Calculated properties

MACE-MPA-0 (machine-learned potential) predicts that MoNi2 [C2/c] has a V/N of 12.5 Å³ per atom.

LDA gives ZrNbAl2Ga2 [Imm2] a V/N of 15.7 Å³ per atom.

r2SCAN predicts that SnGe9 [R3m] has a V/N of 24.0 Å³ per atom.

HSE06 gives CrB-type NbB [Cmcm] (-1.6% equibiaxial strain in (001)) a V/N of 11.0 Å³ per atom. Experiment gives unstrained NbB (Cmcm) a volume of 11.39 Å³/atom (diffraction).

LDA gives KScSTe [R3m] a V/N of 25.3 Å³ per atom.

Hartree-Fock predicts that CdZnAl4O8 [R3m] has a V/N of 10.0 Å³ per atom.

PBEsol+D3 predicts that RbAgH2Cl4 [I222] has a V/N of 22.0 Å³ per atom.

PBEsol predicts that La3Te2S [C2/m] has a V/N of 29.7 Å³ per atom.

r2SCAN predicts that CuAl4 [R-3m] has a V/N of 14.9 Å³ per atom.

vdW-DF3-opt1 predicts that Ca2O5I [C2] has a V/N of 15.7 Å³ per atom.

SevenNet-l3i5+D3(BJ) (machine-learned potential) gives ZnN2F2 [C2/m] (pressurized to 0.5 GPa) a V/N of 14.9 Å³ per atom.

PBEsol gives CuAg3O2 [C2/m] a V/N of 14.3 Å³ per atom.

PET-OMat-S (machine-learned potential) predicts that MgSc2Pt2 [Immm] has a V/N of 19.1 Å³ per atom.

PET-OMat-S (machine-learned potential) predicts that In3Al2P3As2 [R3m] (at 1.5 GPa) has a V/N of 24.7 Å³ per atom.

AM05 gives InAlAsSb [Pmm2] (pressurized to 0.5 GPa) a V/N of 28.4 Å³ per atom.

PBEsol predicts that Zn3Al5 [R-3m] has a V/N of 15.5 Å³ per atom.

optB88-vdW gives KAuS2 [P4/mbm] a V/N of 24.5 Å³ per atom.

HISS predicts that Mg2Hf2Pd [I4/mmm] has a V/N of 20.5 Å³ per atom.

AM05 gives B2Al4P5As [P3m1] (+0.75% equibiaxial strain in (0001)) a V/N of 18.1 Å³ per atom.

PBEsol predicts that La2Ni8AlSi [Immm] has a V/N of 14.1 Å³ per atom.

HSEsol+SOC predicts that Ta2Pd [P4/nmm] has a V/N of 16.5 Å³ per atom.

r2SCAN gives CsK2Rb2F5 [C2/m] a V/N of 21.9 Å³ per atom.

PET-OMat-S (machine-learned potential) gives MgCdSn2P2As2 [P1] a V/N of 27.4 Å³ per atom.

r2SCAN predicts that Cu2AlBS4 [I-4] has a V/N of 16.2 Å³ per atom.

MACE-MPA-0+D3(BJ) (machine-learned potential) gives LiAgTaNbO6 [R3] a V/N of 11.7 Å³ per atom.

PET-OMAD-S (machine-learned potential) predicts that Ta2Se [P4/nmm] has a V/N of 19.2 Å³ per atom. Experiment gives Ta2Se (P4/nmm) a volume of 18.67 Å³/atom (diffraction).

r2SCAN gives Mg6GaSn [Amm2] a V/N of 21.6 Å³ per atom.

PBEsol predicts that Y2CrN3 [C2/m] has a V/N of 12.6 Å³ per atom.

PBEsol gives InAlSb2 [R3m] a V/N of 31.7 Å³ per atom.

HSE06 predicts that SrTe [R3m] has a V/N of 37.9 Å³ per atom.

PBEsol gives Hg2AgInSe4 [I-42m] a V/N of 28.1 Å³ per atom.

vdW-DF2 predicts that RhSc2AlS6 [R-3] has a V/N of 20.4 Å³ per atom.